First-principles data

Compound, Space group, Case, Theory, Result, experimental value
AlCo4Ti3, P4/mmm, "Hg_Al, sublattice concentration 1/4", r2SCAN meta-GGA, density of states within about 0.4 eV of the Fermi level 0.400 states/eV per atom; spin polarisation near the Fermi level 74.03 %; largest spin moment on one atom 1.192 μB, -
Co6Fe5Ge, Immm, -, DFT (PBEsol), density of states within about 0.4 eV of the Fermi level 0.869 states/eV per atom; spin polarisation near the Fermi level -57.58 %; largest spin moment on one atom 2.790 μB, -
SnTiZr2, P4/mmm, "Ta_Zr, sublattice concentration 1/16", HSE06 hybrid DFT, density of states within about 0.4 eV of the Fermi level 0.887 states/eV per atom, -
MoO6Ra2Y, Fm-3m, "H_i[0], calculated in a cell of 30 atoms", r2SCAN meta-GGA, density of states within about 0.4 eV of the Fermi level 0.347 states/eV per atom, -
CaYZn10, Pmmm, "Li_Zn (site 2 of 5), sublattice concentration 1/20", MS-B86bl, density of states within about 0.4 eV of the Fermi level 0.319 states/eV per atom, -
Al3GePt4Y2, P-4m2, "V_Pt[0] (site 1 of 3), calculated in a cell of 30 atoms", HSE06 hybrid DFT, density of states within about 0.4 eV of the Fermi level 0.363 states/eV per atom, -
Hf4Zr2CN5, C2/m, -, HSE06 hybrid DFT, density of states within about 0.4 eV of the Fermi level 0.245 states/eV per atom, -
Fe6Ni2PdPt, P4mm, "Cr_Fe (site 3 of 6), x_Cr = 16.7%", WC, density of states within about 0.4 eV of the Fermi level 1.113 states/eV per atom; spin polarisation near the Fermi level -22.09 %; net spin moment of the cell 14.7 μB; largest spin moment on one atom 2.717 μB, -
Ga3La2NiPt4, P-4m2, "V_Ga[0] (5-fold site), calculated in a cell of 30 atoms", DFT (PBEsol), density of states within about 0.4 eV of the Fermi level 0.620 states/eV per atom, -
4Hb-S2Ta, -, "Cd_Ta (site 2 of 2), sublattice concentration 1/12", rVV10, density of states within about 0.4 eV of the Fermi level 0.491 states/eV per atom, -
AuCu5Pt2, I4/mmm, "Co_Cu (next to 8 Cu and 4 Pt), sublattice concentration 1/20", r²SCAN+rVV10, density of states within about 0.4 eV of the Fermi level 0.405 states/eV per atom; spin polarisation near the Fermi level -9.45 %; net spin moment of the cell 2.269 μB; largest spin moment on one atom 2.122 μB, -
Hf5N8V2Zr, P4mm, -, r2SCAN meta-GGA, density of states within about 0.4 eV of the Fermi level 0.477 states/eV per atom, -
L12 InPt3, -, "As_In, x_As = 25%", DFT-LDA, density of states within about 0.4 eV of the Fermi level 0.548 states/eV per atom, -
cubic CuO4Rh2, -, "Se_O, sublattice concentration 1/16", r2SCAN meta-GGA, density of states within about 0.4 eV of the Fermi level 0.658 states/eV per atom; spin polarisation near the Fermi level -38.07 %; net spin moment of the cell 3.879 μB; largest spin moment on one atom 0.408 μB, -
tetrataenite (FeNi), -, -, r2SCAN meta-GGA, density of states within about 0.4 eV of the Fermi level 0.573 states/eV per atom; spin polarisation near the Fermi level -56.56 %; largest spin moment on one atom 2.859 μB, "FeNi (alloy, Fm-3m): ordered moment 2.6 μB (for Fe, neutron diffuse scattering)"
AuMgSc2, P4/mmm, "Ag_Mg, x_Ag = 12.5%", r²SCAN+SOC, density of states within about 0.4 eV of the Fermi level 0.601 states/eV per atom, -